| Compound | Symmetry | System | Theory | Remark | Result | measured |
|---|---|---|---|---|---|---|
| tetragonal Rb4OBr2 | I4/mmm, no. 139 | (100) slab, 13.5 Å film | HSE03 | - | IP 2.8 eV | - |
| CsMo3Te3 | - | (10-10) film, about 9 Å thick, with Na for the outermost Cs | HSE | - | calculated E_gap 0.0 eV | - |
| ScTi2Ga4 | I4/mmm | neutral Sc-on-Ga antisite, 28-atom cell, from the pure elements | r²SCAN | - | ΔEf 1.5 eV | - |
| rhombohedral RuRh4 | R-3m, no. 166 | - | r²SCAN | - | DOS near EF (about ±0.2 eV) 1.152 states/eV per atom | - |
| BaPt2Zn2 | I4/mmm | (100) surface, 4.3 Å film | AM05 | doubtful: it includes the strain energy of another functional's geometry | γ_surf 1.2 J m⁻² | - |
| hexagonal BaTlSb | P63mc, no. 186 | (10-10) slab, 8.4 Å film | r²SCAN | - | electron affinity χ 2.8 eV | - |
| Zn3Ta2O8 | C2/c | - | HSE | - | calculated max. energy gap near EF 5.407 eV; calculated energy of the lowest unoccupied state relative to the highest occupied state 5.407 eV | band gap = 4.5 eV (powder, UV-Vis diffuse reflectance) |
| orthorhombic CsYZnTe3 | Cmcm, no. 63 | As incorporated on the Te sublattice (6-fold site), 1 in 18 | r²SCAN | - | lattice constant a 4.354 Å; cell length b 17.20 Å; unit cell dimension c 11.71 Å; average distance from the dopant atom to the nearest neighboring atom 2.418 Å; change in cell volume per atom -1.047 % | - |
| MgYPd | P-62m | - | GGA-PBEsol | - | DOS near EF (about ±0.4 eV) 0.744 states/eV per atom | - |
| La3GeS2 | Immm | (001) surface, 6.3 Å film | r2SCAN+SOC | - | electron work function 2.1 eV | - |
| tetragonal Au2Ag3 | I4/mmm, no. 139 | Cd incorporated on the Ag sublattice (next to 8 Ag and 4 Au), 1 in 15 | HSE | - | DOS near EF (about ±0.4 eV) 0.220 states/eV per atom | - |
| hexagonal SrPd6Sb4 | P-6m2, no. 187 | neutral Pd on the Sb site (9-fold site), 33-atom cell, from the pure elements | LDA | doubtful: it includes the strain energy of another functional's geometry | ΔEf 2.3 eV | - |
| orthorhombic Ca3InN3 | Cmcm, no. 63 | neutral N self-interstitial, 28-atom cell | r²SCAN | doubtful: the result may have an error that comes from the set-up or the analysis | max. atomic spin moment ms 0.102 Bohr magnetons | - |
| monoclinic ordered Zr0.5Ti0.5N | C2, no. 5 | Fe incorporated on the Ti sublattice (site 2 of 3), 1 in 8 | GGA-PBEsol | - | lattice constant a 10.79 Å; cell length b 6.243 Å; unit cell dimension c 5.367 Å; mean dopant–neighbour distance over the 6 closest atoms 2.209 Å; change in cell volume per atom 0.214 % | - |
| trigonal Ti2N | P-3m1, no. 164 | C incorporated on the N sublattice, 1 in 9 | r²SCAN | - | substitution energy E_sub 2.1 eV | - |
| trigonal HgBi2 | P-3m1, no. 164 | (10-10) slab, 7.8 Å film | r2SCAN+D3(BJ)+SOC | - | electron work function 4.0 eV | - |